Computed values

hexagonal Ta₂NbN₃ (P-62c, #190) by vdW-DF => theoretical E_gap 0.00 eV
hexagonal NbMoSe₂Te₂ (P-6m2, #187), at 4.5 GPa by PBE+D3(BJ) => a 3.315 Å, unit-cell edge length c 13.04 Å, volumetric mass density 8.054 g cm⁻³, mean nearest-neighbor separation 2.649 Å, shortest Mo–X distance (X in the first shell) 2.528 Å, maximum distance from Mo to its first-shell neighbors 2.528 Å
rocksalt CaO by r2SCAN => melting point 2917 K; vs lab value: melting point 2850 °C
cubic Ag₂YAuCl₆ (Fm-3m, #225) by SevenNet-0 (machine-learned potential) (remark: without LO-TO splitting) => highest Γ-point phonon frequency 307 cm-1
NiAgCu (P3m1) by PW91 (remark: doubtful: it includes the strain energy of another functional's geometry) => E_f 0.18 eV per atom
TlGaTe2 (I4/mcm) by PBEsol => volumetric mass density 7.896 g cm⁻³, mean nearest-neighbor separation 3.028 Å, a 7.919 Å, unit-cell edge length c 7.101 Å, mean bond length between the Tl site and its 4 nearest neighbours 2.920 Å; vs lab value: a = 8.429 Å
ZrSiC2 (P63mc) by PBEsol => minimum optical phonon frequency ω_min at the Γ point (imaginary modes negative) 40.78 cm-1
SiO2 (P6222) by r2SCAN+D3(BJ) => volume 13.6 Å³ per atom; vs lab value: volume 13.23 Å³/atom (diffraction)
orthorhombic RuB₂ (Pmmn, #59) by LDA => density of states within about 0.2 eV of the Fermi energy 0.213 states/eV per atom
cubic perovskite SrSnO₃ by r2SCAN => theoretical E_gap 2.20 eV; vs lab value: SrSnO3 (perovskite, Pnma): optical gap 4.06 eV
rhombohedral ScAlO₃ (R-3c, #167) by MACE-MPA-0 (machine-learned potential) (remark: without LO-TO splitting) => highest Γ-point phonon frequency 731 cm-1
CdCl2-type NiCl2 (R-3m), -1.5% biaxial strain in the (0001) plane by PBE+D3(BJ) => volume 19.2 Å³ per atom; vs lab value: unstrained NiCl2 (R-3m): volume 20.31 Å³/atom (diffraction)